DFT results

SnPbGe<sub>3</sub>Si<sub>3</sub> (Pm); DFT (PBEsol); lattice constant a 5.870 Å; lattice constant b 4.105 Å; lattice constant c 8.229 Å; density 5.260 g/cm³; mean distance to the nearest neighbour 2.470 Å; β of the conventional cell 90.28 °
Hf<sub>2</sub>RhCu (P4/mmm); PET-OMAD-S (machine-learned potential); formation energy -0.47 eV per atom
V5Cu (Cmmm); hybrid DFT (HSE06) (remark: without LO-TO splitting); highest zone-center phonon 282 cm⁻¹
C<sub>2</sub>HgN<sub>2</sub>Se<sub>2</sub> (P2<sub>1</sub>/c); BEEF-vdW; volume 25.4 Å³ per atom
LiAgAl2S4 (I-4); PET-MAD-S 1.6 (machine-learned potential) (remark: without LO-TO splitting); highest zone-center phonon 433 cm⁻¹
Ag2Pd3Sn2 (R3m), on the lattice of Mg2Pd3Sn2; DFT (r2SCAN); mean distance to the nearest neighbour 2.721 Å; mean distance from the Ag site to its first shell of neighbours 2.984 Å
MgHg2ZnSe4 (R3m), +0.8% uniaxial strain along [0001]; r2SCAN+SOC; volume 26.9 Å³ per atom
NbCu<sub>2</sub>Al<sub>3</sub> (P4/mmm), in the NbPd<sub>2</sub>Al<sub>3</sub> lattice; DFT (r2SCAN); mean distance to the nearest neighbour 2.656 Å; mean distance from the Cu site to its 8 nearest neighbours 2.609 Å
InAl3N2P2 (Cm), on the lattice of InAl3N2As2; DFT (r2SCAN); lowest optical phonon at the zone centre (negative if imaginary) 72.09 cm⁻¹
MoP4 (C2/m); DFT (LDA); formation energy -0.37 eV per atom
K2HfTeO6 (Fm-3m), +1.2% uniaxial strain along [001]; DFT (PBEsol); lowest optical phonon at the zone centre (negative if imaginary) 121.4 cm⁻¹; mean electronic relative permittivity 4.262; long-wavelength refractive index (mean over directions) 2.065; birefringence (extraordinary less ordinary index) 0.006
M-yttrium tantalate (C2/c), under an applied pressure of 4.5 GPa; MACE-MPA-0 (machine-learned potential); volume 12.3 Å³ per atom; vs observed: YTaO4 (P2/c) at ambient pressure: volume = 12.25 Å³/atom (diffraction)
La<sub>3</sub>SbAs<sub>2</sub> (Immm); hybrid DFT (HSE06); calculated band gap 0.00 eV
Tl2PdCl3Br (Amm2), +1.6% uniaxial strain along [001]; DFT (r2SCAN); lowest optical phonon at the zone centre (negative if imaginary) 32.00 cm⁻¹; mean electronic relative permittivity 3.779; long-wavelength refractive index (mean over directions) 1.944
In<sub>5</sub>As<sub>4</sub>Sb (R3m), under an applied pressure of 1 GPa; GFN1-xTB (tight binding); lowest optical phonon at the zone centre (negative if imaginary) -25.50 cm⁻¹
Au<sub>3</sub>InSnBi (R3); MACE-MPA-0 (machine-learned potential); formation energy -0.09 eV per atom
KCo2P2 (I4/mmm); SevenNet-0 (machine-learned potential); lowest optical phonon at the zone centre (negative if imaginary) 68.22 cm⁻¹
VSn2Se6 (R-3); rVV10 (remark: not the ground state; doubtful); calculated band gap 0.00 eV
TaTiMo<sub>2</sub>P<sub>4</sub> (Pmm2); DFT (PBEsol); volume 14.6 Å³ per atom
MgSO4 (I-4), -1% uniaxial strain along [001]; B1WC; calculated band gap 7.45 eV
AgAsO<sub>3</sub> (C2/m); hybrid DFT (HSE06); calculated smallest direct gap 2.057 eV
WNbS2Se2 (P3m1); rVV10; formation energy -0.81 eV per atom
cadmium orthosilicate (P-3m1); hybrid DFT (HSE06); calculated band gap 2.98 eV
Li<sub>3</sub>Ba<sub>2</sub>SrP<sub>3</sub> (R32); hybrid DFT (HSE06); calculated band gap 1.47 eV